[the RPA on formation and cohesion (on r²SCAN's orbitals)] orthorhombic HfZr2N4 (hafnium zirconium nitride) (No. 63) (remark: from hcp Zr): ΔEf^RPA = -1.63 eV/atom
[the RPA on formation and cohesion (on r²SCAN's orbitals)] Ta5Ge3 (I4/mcm): ΔEf^RPA = -0.41 eV/atom, atomisation energy per atom within the random phase approximation (RPA) = 6.91 eV/atom
[the RPA on formation and cohesion (on r²SCAN's orbitals)] CaPbTe2 (P4/mmm): ΔEf^RPA = -1.16 eV/atom, atomisation energy per atom within the random phase approximation (RPA) = 3.41 eV/atom
[the RPA on formation and cohesion (on r²SCAN's orbitals)] Na3Mn2SbO6 (C2/m) (remark: from α-Mn and O2 molecules): ΔEf^RPA = -1.952 eV/atom
[the RPA on formation and cohesion (on r²SCAN's orbitals)] tetragonal YScSi (yttrium scandium silicide) (No. 139): ΔEf^RPA = -0.70 eV/atom, atomisation energy per atom within the random phase approximation (RPA) = 4.92 eV/atom
[the RPA on formation and cohesion (on r²SCAN's orbitals)] pyrazine (C4H4N2): ΔEf^RPA = 0.11 eV/atom, atomisation energy per atom within the random phase approximation (RPA) = 4.61 eV/atom
[the RPA on formation and cohesion (on r²SCAN's orbitals)] tetragonal ordered Sr0.8Ca0.2Cl2 (No. 87): ΔEf^RPA = -2.82 eV/atom, atomisation energy per atom within the random phase approximation (RPA) = 4.11 eV/atom
[the RPA on formation and cohesion (on r²SCAN's orbitals)] CaPtO3 (Cmcm): ΔEf^RPA = -1.75 eV/atom, atomisation energy per atom within the random phase approximation (RPA) = 4.65 eV/atom
[the RPA on formation and cohesion (on r²SCAN's orbitals)] Mn2VGa (Fm-3m) (remark: from α-Mn): ΔEf^RPA = -0.199 eV/atom
[the RPA on formation and cohesion (on r²SCAN's orbitals)] Ca3AlN3 (P21/c): ΔEf^RPA = -1.11 eV/atom, atomisation energy per atom within the random phase approximation (RPA) = 4.28 eV/atom
[the RPA on formation and cohesion (on r²SCAN's orbitals)] Mg3ZrCu8 (P3m1) (remark: from hcp Zr): ΔEf^RPA = -0.14 eV/atom
[the RPA on formation and cohesion (on r²SCAN's orbitals)] Ca2LaTaO6 (P21): ΔEf^RPA = -3.42 eV/atom
[the RPA on formation and cohesion (on r²SCAN's orbitals)] tetragonal Ti5Bi4 intermetallic (No. 87) (remark: from hcp Ti): ΔEf^RPA = -0.19 eV/atom
[the RPA on formation and cohesion (on r²SCAN's orbitals)] Fe2Co3Si (P-3m1) (remark: from ferromagnetic hcp Co): ΔEf^RPA = -0.205 eV/atom
[the RPA on formation and cohesion (on r²SCAN's orbitals)] Na2HgGeSe4 (I-42m): ΔEf^RPA = -0.74 eV/atom, atomisation energy per atom within the random phase approximation (RPA) = 2.71 eV/atom
[the RPA on formation and cohesion (on r²SCAN's orbitals)] cubic CaCu4Sn intermetallic (No. 216) (remark: from white Sn): ΔEf^RPA = -0.256 eV/atom
[the RPA on formation and cohesion (on r²SCAN's orbitals)] tetragonal Ca2TiO4 (calcium titanium oxide) (No. 139) (remark: from hcp Ti): ΔEf^RPA = -3.29 eV/atom
[the RPA on formation and cohesion (on r²SCAN's orbitals)] Rb2GeTeO6 (R3): ΔEf^RPA = -1.66 eV/atom
[the RPA on formation and cohesion (on r²SCAN's orbitals)] LaAgNb2O7 (P4/mmm): ΔEf^RPA = -2.65 eV/atom
[the RPA on formation and cohesion (on r²SCAN's orbitals)] T2-V5SiB2: ΔEf^RPA = -0.69 eV/atom
[the RPA on formation and cohesion (on r²SCAN's orbitals)] MgIn2GeN4 (Pc) (remark: from fcc In): ΔEf^RPA = -0.37 eV/atom
[the RPA on formation and cohesion (on r²SCAN's orbitals)] chalcopyrite CuGaS2: ΔEf^RPA = -0.74 eV/atom, atomisation energy per atom within the random phase approximation (RPA) = 3.60 eV/atom
[the RPA on formation and cohesion (on r²SCAN's orbitals)] Ni2TiIn (Fm-3m) (remark: from hcp Ti and fcc In): ΔEf^RPA = -0.36 eV/atom [measured: formation enthalpy -0.2954 eV/atom (298 K, direct reaction calorimetry)]
[the RPA on formation and cohesion (on r²SCAN's orbitals)] CoGa2 (I4/mcm) (remark: from ferromagnetic hcp Co): ΔEf^RPA = -0.144 eV/atom
[the RPA on formation and cohesion (on r²SCAN's orbitals)] L21 Co2TiAl (remark: from ferromagnetic hcp Co and hcp Ti): ΔEf^RPA = -0.478 eV/atom [measured: formation enthalpy -220 kJ/mol (powder, 298 K, high-temperature direct synthesis calorimetry)]